r2SCAN predicts that Cr3MoSe6 in R-3 has a density ρ of 5.90 g/cm^3, an energy above the lowest-energy combination of other phases of 77 meV per atom and a crystal binding energy relative to isolated atoms of 3.85 eV per atom.
HSE06 predicts that GeO4Zr in I41/a has a calculated band-gap energy of 5.8 eV.
r2SCAN predicts that AgF5Rb2 in F222 has a cell volume per atom of 19 Å^3/atom.
PBE gives Pt2ZnZr in Fm-3m a magnetic moment of 0.0 μB/atom.
r2SCAN predicts that Sn4Th5 in P63/mcm has a formation energy from the elements of -0.7 eV per atom.
r2SCAN+rVV10 predicts that BaCu2SiS4 in I222 has a cell volume per atom of 22 Å^3/atom.
r2SCAN gives KRu2Sb2 in I4/mmm a formation energy from the elements of -0.2 eV per atom.
r2SCAN+D4 predicts that (C3H3N3)2(I2) in P-1 has a cell volume per atom of 15 Å^3/atom.
r2SCAN+rVV10 predicts that CuS3Ta in Pnma has a cell volume per atom of 20 Å^3/atom. As measured, it has a volume of 19.80 Å³/atom (diffraction).
r2SCAN gives BaSiO3 in P21 an electronic part of the relative permittivity at the r²SCAN level of 2.77.
HSEsol predicts that Cl4Cs2Pb in I4/mmm has a magnetic moment of 0.0 μB/atom.
r2SCAN gives BO2Tl in R3 a magnetic moment of 0.0 μB/atom.
r2SCAN gives GdSc3(BO3)4 in R32 a magnetic moment of 0.3 μB/atom.
r2SCAN+U predicts that Br5KMnRb in Pmmm has a density ρ of 3.39 g/cm^3 and an energy above the lowest-energy combination of other phases of 51 meV per atom.
r2SCAN+U gives MnNaO4V in Cc a largest atomic magnetic moment of 4.07 μ_B, a μ_0M_s of 0.00 T and an energy change from FM to the most stable non-FM ordering of -10 meV per magnetic atom.
r2SCAN+rVV10 gives ordered Cs0.5Na0.5Te in P63/mmc a formation energy from the elements of -0.9 eV per atom.